{"formula": "HfTi2CuAu2Al3", "sg": "Amm2", "xc": "PBEsol", "remark": "doubtful", "room-temperature resistivity [uOhm cm]": 137.5}
{"formula": "Sr2Zn2GeSn", "sg": "P-6m2", "case": "on the lattice of Ba2Zn2GeSn", "xc": "r2SCAN", "remark": "doubtful", "room-temperature resistivity [uOhm cm]": 108.2}
{"formula": "CuPd", "sg": "P3m1", "case": "same cell size and shape as RhPd", "measured": "unstrained CuPd (Pm-3m): resistivity = 5.48 μΩ cm (polycrystal, 295 K, resistometry)", "xc": "PBEsol", "room-temperature resistivity [uOhm cm]": 4.7}
{"formula": "AgScZr2", "sg": "Pmm2", "xc": "PBEsol", "room-temperature resistivity [uOhm cm]": 56.9}